| compound | symmetry | measured | theory | result |
|---|---|---|---|---|
| monoclinic BeGa₂O₄ | P2₁/m | - | HSE06 | calculated least direct gap 4.84 eV |
| rhombohedral MgAs₂Br₂ | R3̄m | - | rev-vdW-DF2 | calculated least direct gap 1.10 eV |
| orthorhombic Cs₃TaO₂(O₂)₂ | Fmm2 | - | HSE06 | calculated least direct gap 5.14 eV; calculated band gap with spin-orbit coupling 5.01 eV; density 5.02 g/cm³; energy above competing phases 100 meV/atom |
| tetragonal AgZnPS₄ | I4̄ | AgZnPS4 (Pna21): optical gap 2.76 eV (at an unstated temperature) | r2SCAN+rVV10 | calculated least direct gap 2.76 eV |
| orthorhombic ordered Sr₀.₇₅Ca₀.₂₅CoN | Pmmm | - | HSE06 | calculated least direct gap 0.79 eV |
| Ba7Ru2O12 | P21 | - | HSE06 | calculated least direct gap 2.77 eV |
| rhombohedral ZnInGa₃ON₄ | R3m | - | HSE06 | calculated least direct gap 1.70 eV |
| pseudowollastonite-type SrGeO3 | C2/c | SrGeO3 (cubic perovskite, Pm-3m): smallest direct gap 3.5 eV | HSE06 | calculated least direct gap 5.34 eV |
| TiO2-OI | Pbca | band gap 3.13 eV (brookite), density 4.123 g/cm³ (brookite, 298 K, X-ray cell volume) | HSE06 | calculated least direct gap 3.71 eV; density 4.66 g/cm³; energy above competing phases 88 meV/atom |
| hexagonal W₁₅Te₆Se₁₄S₁₀ | P6̄ | - | HSE06+D3 | calculated least direct gap 0.86 eV; calculated band gap with spin-orbit coupling 0.75 eV; density 9.30 g/cm³; energy above competing phases 38 meV/atom |
| monoclinic NaGeTaO₅ | C2/c | - | HSE06 | calculated least direct gap 5.16 eV; calculated band gap with spin-orbit coupling 5.14 eV |
| hexagonal K₃GaO₃ | P6₃/m | - | HSE06 | calculated least direct gap 3.67 eV; density 2.72 g/cm³; energy above competing phases 106 meV/atom |
| 4H-aluminum nitride | - | AlN (4H, P63mc): band gap 5.9 eV (film, 298 K, approximate value, epitaxial layer on 4H-SiC, reflectance spectra) | HSE06 | calculated least direct gap 5.57 eV |
| triclinic YBi₅Ti₃MoO₁₈ | P1 | - | HSE06 | calculated least direct gap 3.23 eV |
| CuGe2P3 | Imm2 | CuGe2P3 (E1, F-43m): optical gap 0.9 eV (powder, 300 K, diffuse reflection) | HSE06 | calculated least direct gap 0.59 eV |
| orthorhombic TlBaAsO₄ | Pnma | - | HSE06 | calculated least direct gap 5.16 eV; calculated band gap with spin-orbit coupling 4.71 eV |
| tetragonal ordered Sr₂.₅Ca₀.₅PbO₄ | I4̄2m | - | HSE06 | calculated least direct gap 2.73 eV; calculated band gap with spin-orbit coupling 1.88 eV |
| monoclinic gallium niobate (GaNbO₄) | C2/m | - | HSE06 | calculated least direct gap 5.53 eV; density 5.07 g/cm³; energy above competing phases -16 meV/atom |
| Cs3VTe3Se | Pnma | - | HSE06 | calculated least direct gap 1.75 eV |
| orthorhombic caesium molybdate | - | - | r2SCAN+U | calculated least direct gap 5.11 eV |
| tetragonal gallium nitride (GaN) | P4₂/mnm | GaN (wurtzite, P63mc): band gap 3.5 eV (300 K), band gap 3.5 eV, density 6.1 g/cm³ (300 K) | HSE06 | calculated least direct gap 3.19 eV; calculated band gap with spin-orbit coupling 3.19 eV; density 5.84 g/cm³; energy above competing phases 51 meV/atom |
| orthorhombic InSbO₃ | Pnma | - | r2SCANh | calculated least direct gap 3.10 eV; calculated band gap with spin-orbit coupling 2.92 eV; density 7.08 g/cm³; energy above competing phases 133 meV/atom |
| triclinic Cs₂I₄O₁₁ | P1 | - | HSE06 | calculated least direct gap 4.41 eV; density 4.67 g/cm³ |
| monoclinic HgCd₃GeTe₆ | P2₁ | - | HSE06 | calculated least direct gap 1.33 eV; calculated band gap with spin-orbit coupling 1.05 eV; density 5.89 g/cm³; energy above competing phases 21 meV/atom |